Ga5InN6 (space group P3m1) (+1% biaxial strain in the (0001) plane, other dimensions held) was studied in r²SCAN, where its hole conductivity effective mass (directional harmonic mean) equals 0.585 m0, its strain energy equals 3.210 meV atom⁻¹ and its mean in-plane stress (negative in compression) equals 4.205 GPa.

Within GLLB-SC, ZnSiO3 (space group Imm2, No. 44) (+2% (010) biaxial strain) is found to have a hole conductivity effective mass (directional harmonic mean) of 1.084 m0.

beta-Si3N4 ((11-20)-plane biaxial strain: +2.25%, cell clamped out of plane) was studied in PBE+D3(BJ), where its hole conductivity effective mass (directional harmonic mean) equals 1.003 m0, its strain energy equals 17.87 meV atom⁻¹ and its mean in-plane stress (negative in compression) equals 11.64 GPa.

MnGeO3 (space group R-3, No. 148) (at the lattice parameters of MnSnO3) was studied in PBEsol, where its hole conductivity effective mass (directional harmonic mean) equals 1.907 m0 and its maximum spin magnetic moment on a single atom equals 4.444 μB. Experiment gives unstrained MnGeO3 (R-3) an ordered moment of 4.6 μB (for Mn, 4.2 K, time-of-flight neutron powder diffraction).

Within PBEsol, GaAlO3 (space group R32, No. 155) (-2.4% (11-20) biaxial strain) (remark: doubtful) is found to have a hole conductivity effective mass (directional harmonic mean) of 1.637 m0.

Within GLLB-SC, a two-dimensional (2D) nanosheet of SnMgO2 (-2% equibiaxial in-plane strain) (remark: doubtful) is found to have a hole conductivity effective mass (directional harmonic mean) of 1.598 m0.

A two-dimensional (2D) nanosheet of Al2SeS (+2% equibiaxial in-plane strain) was studied in r²SCAN, where its hole conductivity effective mass (directional harmonic mean) equals 2.533 m0, its strain energy equals 7.548 meV atom⁻¹ and its avg. in-plane σ_2D (tension > 0) equals 2.042 N/m.

NaLiS2 (space group P3m1, No. 156) ((0001)-plane biaxial strain: +1.5%, cell clamped out of plane) was studied in TASK (remark: doubtful), where its hole conductivity effective mass (directional harmonic mean) equals 1.376 m0.

Within SCAN, a two-dimensional (2D) nanosheet of In2Te3 (at the lattice parameters of Sb2Te3) (remark: doubtful) is found to have a hole conductivity effective mass (directional harmonic mean) of 0.256 m0.

Within PBEsol, SnSi5C6 (space group P31m, No. 157) is found to have a hole conductivity effective mass (directional harmonic mean) of 0.667 m0, a G_VRH of 161.8 GPa, a VRH Young's modulus of 384.6 GPa, an elastic stiffness coefficient c11 of 447.9 GPa and an elastic stiffness coefficient c12 of 107.3 GPa.

Within PBEsol, TiBiLa2O6 (space group R3) (remark: doubtful) is found to have a hole conductivity effective mass (directional harmonic mean) of 3.010 m0.

Within PBE, NaAuC2N2 (space group R-3, No. 148) (remark: doubtful) is found to have a hole conductivity effective mass (directional harmonic mean) of 0.511 m0.